1. trigonal Te (space group P3121): r2SCAN+rVV10 calculated E_g (direct) 0.33 eV [experimental value: band gap = 0.33 eV]